First-principles data

hybrid DFT (HSE06) gives Sr2P2Se6 (#14) (temperature: 300) a κ_L along the highest-κ_L direction (BTE, HSE06, 300 K) of 1.07 W/m-K, a mean phonon thermal conductivity κ_ph at 300 K for isotopically pure material (Boltzmann transport, HSE06) of 0.95 W/m-K, a τ_4ph⁻¹/τ_tot⁻¹ for heat-carrying phonons at T = 300 K (HSE06, Boltzmann equation) of 8.4 %, a HSE06 BTE mean free path Λ_50 at 50% thermal conductivity accumulation at 300 K of 21.9 nm, a lattice thermal conductivity along the a axis at 300 K from the Boltzmann transport equation with HSE06 of 0.92 W/m-K and a κ_L along b at 300 K (BTE, HSE06) of 0.90 W/m-K. DFT (r2SCAN) gives Zn2Sn2Sb3P (110) (#5) (remark: may be polar) a γ_surf of 0.6 J/m². G0W0@r2SCAN (with r2SCAN's spin-orbit coupling added) predicts that Bi3O2S3 (#139) has a smallest direct bandgap in single-shot GW (G₀W₀) with spin–orbit effects of 0.60 eV and a theoretical direct QP gap minus fundamental QP gap (G_0W_0, SOC included) of 0.00 eV. DFT (r2SCAN) predicts that Ho4GeSi3 (#25) has an average volume per atom of 21 Å³/atom. hybrid DFT (HSE06) predicts that Th3OsTe2 (#12) has a density of 10.27 g/cc and an energy relative to competing phases of -42 meV/atom. r2SCAN+U gives LiCaUF8 (#82) an average volume per atom of 14 Å³/atom. r2SCAN+rVV10 gives beta-Ga2Se3 an average volume per atom of 25 Å³/atom. When it is measured, the volume is 24.56 Å³/atom (diffraction). hybrid DFT (HSE06) predicts that K2Ti2O5 (#12) has a formation energy from the elements of -2.8 eV/atom. r2SCAN+U gives Ag2CuGeO4 (#12) an average volume per atom of 12 Å³/atom. Boltzmann equation in r2SCAN, with Hg's mass set to 112.4 predicts that AgHg2InTe4 (#121) (temperature: 300, mass of: Hg, mass: 112.4) (remark: without scattering by electrons) has a directionally averaged κ_L at 300 K from the r2SCAN phonon BTE with one element's mass altered of 1.12 W/m-K, a r2SCAN Boltzmann-transport lattice thermal conductivity κ_l along the best-conducting direction at 300 K after mass substitution on one element of 1.18 W/m-K, a κ_lat along the lowest-conductivity axis (T = 300 K, BTE, r²SCAN, mass of one atomic species changed) of 1.09 W/m-K, a κ_L,max/κ_L,min at 300 K (r²SCAN, BTE, mass of one element modified) of 1.09, an isotopically pure average lattice thermal conductivity at 300 K (r2SCAN, BTE, one element's mass changed) of 1.12 W/m-K and a lattice thermal conductivity along the a axis at 300 K from the Boltzmann transport equation in r2SCAN with the atomic mass of one element changed of 1.09 W/m-K. Boltzmann equation in r2SCAN predicts that Ca2Si3O8 (#12) has a fraction of the phonon thermal conductivity carried by interband tunneling at 300 K (r2SCAN BTE) of 18.61 %, a max-to-min anisotropy ratio of the phonon thermal conductivity at 300 K from r²SCAN BTE calculations of 2.26, a lattice thermal conductivity along the least conductive direction at 300 K (r2SCAN) of 2.84 W/m-K, an average phonon broadening relative to mode frequency at 300 K from the BTE with the r2SCAN functional of 6.00 % and an orientation-averaged phonon thermal conductivity at 300 K from r²SCAN Boltzmann transport calculations of 4.34 W/m-K. r2SCAN+U gives NiIrSbO6 (101) (#102) a γ_surf of 1.6 J/m². DFT (r2SCAN) predicts that Sr2Ag (C2/m) has a formation energy from the elements of -0.2 eV/atom. r2SCAN+U gives NaCu(SO4)F (#15) a modulus of rigidity (G) of 27 GPa and a Young's modulus of elasticity of 70 GPa. hybrid DFT (HSE06) gives Mg2In2Se4S (#164) a theoretical bandgap of 1.6 eV. hybrid DFT (HSE06) predicts that AgGaTeSe (#24) has a formation energy from the elements of -0.5 eV/atom. DFT (r2SCAN) gives Ag5Au4Zn2 (021) (#2) an E_vac − E_F of 4.7 eV. the bands' velocities (r2SCAN, with PBEsol's spin-orbit correction) predicts that HfZr4N5 (#87) has a plasma frequency ω_p (r²SCAN, with any spin-orbit correction) of 7.90 eV. r2SCAN+rVV10 gives β-MnS (111) (remark: may be polar) a γ_surf of 1.2 J/m². r2SCAN+rVV10 predicts that Ba(N3)2 (#11) has a density of 3.31 g/cc, an energy relative to competing phases of 59 meV/atom and an E_coh per atom of 4.72 eV/atom. Experiment gives it a density of 3.22 g/cm³. DFT (r2SCAN) gives SrBi6V4O20 (#2) an average volume per atom of 15 Å³/atom. HSE06, on the structure from r2SCAN+U, of the electrons alone, at long wavelengths predicts that NaGdTi2O6 (#26) has a linear birefringence of 0.031 and a refractive index of 2.221. DFT (r2SCAN) predicts that Nb2CuAl3 (10-11) (#166) has a γ_surf of 2.1 J/m². GW (G0W0@r2SCAN) gives Ca2ZnN2 (#139) (start: r²SCAN) a theoretical bandgap of 1.9 eV. In the lab, Ca2ZnN2 (I4/mmm) shows a band gap of 1.6 eV (crystalline Ca2ZnN2, powder). DFT (r2SCAN) gives the (110) surface of Sr2Ir (Fm-3m) a γ_surf of 0.6 J/m². HSE06+D3 predicts that CdAl4As4Se (#160) has an average volume per atom of 23 Å³/atom. DFT (r2SCAN) predicts that Pd8Ge2Si (#12) has a net magnetization of 0.0 μ_B/atom. DFT (r2SCAN) predicts that LaTiN2 (P4/nmm) has an average volume per atom of 14 Å³/atom. DFT (r2SCAN) predicts that Sr4(CN2)N2 (#62) has a density of 4.12 g/cc, an energy relative to competing phases of -9 meV/atom and an E_coh per atom of 4.61 eV/atom. r2SCAN+rVV10 predicts that DyMg3 (#225) (remark: 4f moments left out) has a net magnetization of 0.0 μ_B/atom. r2SCAN+rVV10 predicts that the (110) surface of Cd2SbAs2I (C2/c) has a valence band maximum below the vacuum level of 5.1 eV. r2SCAN+U predicts that MnO2 (#87) has a MFP above which phonons contribute half of κ_L at 300 K from the Boltzmann transport equation with r²SCAN+U of 139.4 nm and a four-phonon contribution to the total scattering rate of heat-carrying phonons at 300 K (BTE, r2SCAN+U) of 3.0 %.